DFT results

According to GGA-PBEsol, rutile HfO₂ (remark: doubtful; without LO-TO splitting) has a top optical phonon of 787 cm-1. Measurements on HfO2 (P21/c) find a highest zone-centre phonon of 773 cm⁻¹ (Raman scattering).

At the HSE03 level, SnSiO4 in P63mc (on the lattice of GeSiO4) shows a calculated band gap of 5.78 eV.

At the RPBE level, TiSi in Cmmm (+4.5% biaxial strain parallel to (010)) shows a density of states within about 0.2 eV of the Fermi level of 0.520 states/eV per atom, an energy relative to the unstrained cell of 21.92 meV/atom and a mean in-plane stress, positive in tension of 3.920 GPa.

At the HSE03 level, a 2D sheet of Ga₂Te₂ClI (biaxial in-plane strain ε = +3%) shows a calculated smallest direct gap of 2.359 eV.

At the GGA-PBEsol level, ordered Cd₀.₈Hg₀.₂Se in I-4 shows a shear modulus (Hill average) of 15.17 GPa, a Young's modulus (Hill average) of 41.47 GPa, an elastic constant C11 of 68.24 GPa, an elastic constant C12 of 41.27 GPa and an elastic constant C13 of 46.14 GPa.

According to r²SCAN, BaPbTi2O6 in P4/mmm has a calculated band gap of 2.26 eV.

According to GGA-PBEsol, MgSc2Ga2 in P4/mbm has a density of states within about 0.2 eV of the Fermi level of 0.714 states/eV per atom.

At the GGA-PBE level, Co3NiSi8 in Pm-3m shows a volume of 12.9 Å³/atom.

At the r²SCAN level, Ga₃Al₃As₅Sb in P3m1 (+2% biaxial strain parallel to (0001)) shows a volume of 24.5 Å³/atom.

At the r²SCAN level, BiGaS3 in R3c shows a mean electron mass of 1.28 m_e.

According to MACE-MPA-0+D3(BJ) (machine-learned potential), Zn2GaAl3O8 in Cm (remark: without LO-TO splitting) has a top optical phonon of 744 cm-1.

According to GGA-PBE, Cs₂Ge₂Br₃I₃ in Pmmm has a lattice constant a of 5.613 Å, a lattice constant b of 5.869 Å, a lattice constant c of 12.03 Å, a density of 4.322 g/cm³, a mean distance to the nearest neighbour of 3.110 Å and a shortest distance from Br to its first shell of neighbours of 2.807 Å.